Computed values

hybrid DFT (HSE06) predicts that Pd7In (space group No. 139) (remark: without LO-TO splitting) has a top zone-centre optical mode of 205 cm⁻¹.
DFT (r2SCAN) gives SrMgAu2In2 (space group No. 164) (remark: without LO-TO splitting) a top zone-centre optical mode of 190 cm⁻¹.
DFT (PBEsol) gives La2PdSi3 (space group No. 25) (remark: without LO-TO splitting) a top zone-centre optical mode of 406 cm⁻¹.
MACE-MPA-0 (machine-learned potential) gives ScPt7 (space group No. 225) (remark: without LO-TO splitting) a top zone-centre optical mode of 195 cm⁻¹.
HISS predicts that AuAlSnS4 (space group No. 82) (remark: without LO-TO splitting) has a top zone-centre optical mode of 458 cm⁻¹.
DFT (PBEsol) gives ScGa2N3 (space group No. 44) (remark: without LO-TO splitting) a top zone-centre optical mode of 636 cm⁻¹.
DFT (r2SCAN) predicts that beta-Ge3N4 (space group No. 176) ((10-10) biaxial strain, ε = -1%) (remark: without LO-TO splitting) has a top zone-centre optical mode of 932 cm⁻¹. Experimentally, unstrained Ge3N4 (Fd-3m) has a highest zone-centre phonon of 856 cm⁻¹ (powder, Raman spectroscopy).
DFT (r2SCAN) gives BeCdSn2As4 (space group No. 82) (remark: without LO-TO splitting) a top zone-centre optical mode of 473 cm⁻¹.
PET-MAD-S 1.6 (machine-learned potential) predicts that stannite-type Cu2ZnGeTe4 (remark: without LO-TO splitting) has a top zone-centre optical mode of 219 cm⁻¹.
MACE-MPA-0 (machine-learned potential) gives Ba2YPdO6 (space group No. 225) (remark: without LO-TO splitting) a top zone-centre optical mode of 628 cm⁻¹.
DFT (PBEsol) predicts that Hg2MgZn3S6 (space group Cm) (remark: without LO-TO splitting) has a top zone-centre optical mode of 356 cm⁻¹.
MACE-MPA-0 (machine-learned potential) gives inverse perovskite La3InO (at 0.5 GPa) (remark: without LO-TO splitting) a top zone-centre optical mode of 247 cm⁻¹.